First-principles data

VSnSe₄, free-standing 2D crystal, in-plane uniaxial ε = -1%, ⊥ shortest lattice translation; r²SCAN; work function: 5.7 eV
ordered Mg₀.₅Zn₀.₅O (P4/mmm, no. 123); r2SCANh; calculated band gap: 3.3 eV; vs observed: Mg0.5Zn0.5O (alloy): band gap 4.5 eV (film)
1T-hafnium diselenide (P3̄m1, no. 164); CHGNet 0.3.0+D3(BJ) (machine-learned potential); elastic constant C44: 7.03 GPa; Poisson's ratio (Hill average): 0.337
Ag2S (Cmcm), +2.4% biaxial strain in the (100) plane; PBEsol; lowest optical phonon at the zone centre (negative if imaginary): 28.07 cm⁻¹
Zr₂TiGeO₈ (Cm, no. 8), (010) in-plane biaxial strain of -3.6%, no out-of-plane cell relaxation; r²SCAN (remark: doubtful); hole mass (harmonic mean over directions): 1.697 m_e; energy relative to the unstrained cell: 49.55 meV/atom
WTi₃O₈ (C2/m, no. 12), (010) in-plane biaxial strain of +2.25%, no out-of-plane cell relaxation; PBE; net magnetic moment: 0.1 μB/atom
CsCdFeF₆ (Imma, no. 74); PBE+U; volume: 18 Å³/atom
BiSbSe₂Te, free-standing 2D crystal, uniaxial strain of +4% parallel to the shortest primitive vector, no Poisson relaxation; HSE06; calculated band gap: 1.1 eV
CaMgS₂ (P4/mmm, no. 123); PBEsol; elastic constant C33: 144.9 GPa; elastic constant C44: 38.52 GPa; Poisson's ratio (Hill average): 0.227; longitudinal speed of sound in a polycrystal: 6.980 km/s; transverse speed of sound in a polycrystal: 4.150 km/s; elastic Debye temperature: 502.8 K
Ge₅HfN₈ (I4̄, no. 82); PBE0@PBE; calculated band gap: 3.5 eV
Bi₂CdO₄ (I4/mmm, no. 139), at 4 GPa; PBEsol; volume: 14 Å³/atom; vs observed: Bi2CdO4 (I41/amd) at ambient pressure: volume 17.49 Å³/atom (293 K, diffraction)
Cd5ZnS6 (R3); WC; volume: 24 Å³/atom
Ta3Si (Pm-3n), on the lattice of V3Si; WC; density of states within about 0.2 eV of the Fermi level: 0.746 states/eV per atom
ordered Hf₀.₇₅Zr₀.₂₅O₂ (I4̄2m, no. 121); SevenNet-0 (machine-learned potential); volume: 11 Å³/atom
YSc₂N₃ (Cmcm, no. 63), uniaxial [010] strain of -1.5%; PET-OMat-S (machine-learned potential); lowest optical phonon at the zone centre (negative if imaginary): 121.5 cm⁻¹
Nb₂N₃ (P3̄m1, no. 164); PBEsol; lowest optical phonon at the zone centre (negative if imaginary): 149.7 cm⁻¹
GaB2N3 (Imm2); PET-OMAD-S (machine-learned potential); shear modulus (Hill average): 223.7 GPa; Young's modulus (Hill average): 534.1 GPa; Poisson's ratio (Hill average): 0.194; Vickers hardness (empirical estimate): 33.78 GPa; longitudinal speed of sound in a polycrystal: 10.87 km/s; transverse speed of sound in a polycrystal: 6.699 km/s
spinel mercury chromium sulfide; HSE06; calculated band gap: 1.0 eV; vs observed: optical gap 1.4 eV (optical absorption edge)
CoBr2 (P-3m1), no spin; LDA (VWN) (remark: doubtful: it includes the strain energy of another functional's geometry); energy relative to the ferromagnetic start: -80.80 meV per Co atom
Mg3SeTe2 (C222); PET-OMat-S (machine-learned potential); formation energy: -0.9 eV/atom
tetragonal rutile tin dioxide; PBEsol; volume: 12 Å³/atom; vs observed: volume 11.91 Å³/atom (diffraction)
K₂Co₂Nb₄O₁₃ (C2/m, no. 12); PBE+U; lattice constant a: 16.29 Å; lattice constant b: 3.916 Å; lattice constant c: 9.641 Å; β of the conventional cell: 99.20 °
germanium monosulfide (R3m, no. 160); LAK (remark: doubtful: it includes the strain energy of another functional's geometry); energy relative to the rocksalt structure: -57.16 meV/atom
ordered Hf₀.₅Ti₀.₅O (P321, no. 150); PBEsol; lattice constant a: 5.088 Å; lattice constant c: 5.984 Å; density: 9.591 g/cm³; mean distance to the nearest neighbour: 2.077 Å